Computed values

tetragonal Ga1 Hf1 Pd1 Ru1 (I-4m2, no. 119) by PBEsol -> direction-averaged ρλ 15.69 10⁻¹⁶ Ω m², ρλ figure of merit for basal-plane transport 93.98 10⁻¹⁶ Ω m², bulk resistivity × MFP, c direction 5.884 10⁻¹⁶ Ω m², Poisson's ratio (Voigt–Reuss–Hill average) 0.334, polycrystalline longitudinal sound velocity 4.892 km/s, polycrystalline shear wave velocity 2.441 km/s
tetragonal Br4 I2 K2 Te1 (I4/m, no. 87) by SOGGA11 -> calculated minimum direct energy gap 2.433 eV
monoclinic Bi2 Ca1 O3 S1 (Cm, no. 8) by r²SCAN (remark: doubtful: the cell and its end members may not have kept one structure) -> E_mix (ref. CaBi2O4 and CaBi2S4, both C2/m) 53.68 meV per atom
cubic Ga1 Ir1 Rh1 Zn1 (F-43m, no. 216) by PET-MAD-S 1.6 (machine-learned potential) -> min. optical phonon freq. at Γ (imag. as negative) 160.6 cm-1
monoclinic S5 Se3 Sn3 W1 (Pm, no. 6) by rVV10 -> mean distance between the tungsten site and the 6 closest atoms 2.534 Å
rhombohedral Al6 As3 Ga1 P4 (R3m, no. 160) by HSE06 -> calculated band gap 1.75 eV
cubic Mo1 Nb2 W1 (Fm-3m, no. 225) by optB86b-vdW -> DOS within ~0.2 eV of E_F 0.587 states/eV per atom, average Fermi velocity 8.146 10⁵ m/s
tetragonal Cu3 Mg1 Pd2 (P4/mmm, no. 123) by BEEF-vdW -> DOS within ~0.2 eV of E_F 0.325 states/eV per atom
tetragonal Cu1 K1 Li4 O2 Se1 (P4/mmm, no. 123) by PBEsol -> static relative permittivity 14.4
tetragonal Ca1 Ge2 Pt1 Si1 (I4mm, no. 107), (110) in-plane biaxial strain of +1.2% by r²SCAN -> DOS within ~0.2 eV of E_F 0.310 states/eV per atom, strain energy 2.246 meV per atom, direction-averaged in-plane stress σ_ip (positive for tension) 1.603 GPa
RuRhAl (Cmcm), on the lattice of RuCoAl by MACE-MPA-0 (machine-learned potential) (remark: without LO-TO splitting) -> highest optical phonon frequency at Γ 396 cm-1
Au2ZnSnS3Te (Cm), on the lattice of Au2CdSnS3Te by r²SCAN -> calculated band gap 0.00 eV
monoclinic Cd5 S3 Se1 Te2 Zn1 (Cm, no. 8), (010) in-plane biaxial strain of -2% by r²SCAN (remark: without LO-TO splitting) -> highest optical phonon frequency at Γ 299 cm-1
AlB2-type YSi2, +1.6% uniaxial deformation along [0001] by AM05 -> DOS within ~0.2 eV of E_F 0.578 states/eV per atom, average Fermi velocity 7.001 10⁵ m/s
hexagonal S2 Te2 V1 W1 (P-6m2, no. 187) by HLE17 -> magnetic moment 0.19 μB per atom
K2SnBrI3 (Immm) by LDA (remark: without LO-TO splitting) -> highest optical phonon frequency at Γ 131 cm-1
monoclinic La1 Lu1 O8 Ta2 (C2, no. 5) by HSE06+BSE (remark: doubtful) -> binding energy of the first direct exciton 0.902 eV, energy of the first bright exciton 5.359 eV, real part of the complex refractive index at 589 nm with excitonic effects 2.177
tetragonal F4 La1 Rb1 (P4/mmm, no. 123) by r²SCAN -> min. optical phonon freq. at Γ (imag. as negative) 88.23 cm-1, isotropic average of the lattice thermal conductivity tensor at 300 K 4.129 W/m·K, κ_ph(300 K) perpendicular to the c axis 4.863 W/m·K, lattice thermal conductivity κ_L along c at 300 K 2.663 W/m·K, direction-averaged lattice contribution to the thermal conductivity at 300 K with every element isotopically pure 4.135 W/m·K
tetragonal Cd1 H5 Rb3 (I4/mcm, no. 140), (001) in-plane biaxial strain of +2.4% by HSE06 -> calculated minimum direct energy gap 4.239 eV
rhombohedral Ca1 Cl1 Mg1 P1 (R-3m, no. 166) by PET-OMAD-S+D3(BJ) (machine-learned potential) -> mean atomic volume 22.0 A^3/atom
tetragonal Ir1 Pt10 Rh1 (I4/mmm, no. 139), ε_biax = +3% in the (001) plane, all other strains zero by HSE06 -> calculated band gap 0.00 eV
tetragonal As1 Pd5 Sn1 (P4/mmm, no. 123) by r2SCAN+D3(BJ)-ATM -> DOS within ~0.2 eV of E_F 0.479 states/eV per atom
MgO (P3m1), +3.6% shear strain between [1-100] and [11-20] by HSE06 -> calculated band gap 5.21 eV; vs lab value: unstrained MgO (Fm-3m): band gap = 7.8 eV
monoclinic Mo1 S4 Sn1 (Cm, no. 8), (100) in-plane biaxial strain of +1.5% by PBEsol+DMFT -> maximum long-time d-shell magnetic moment in the paramagnetic phase 0.143 μB, maximum instantaneous local moment of a d shell 1.777 μB, ratio of the quasiparticle effective mass to the band mass 1.093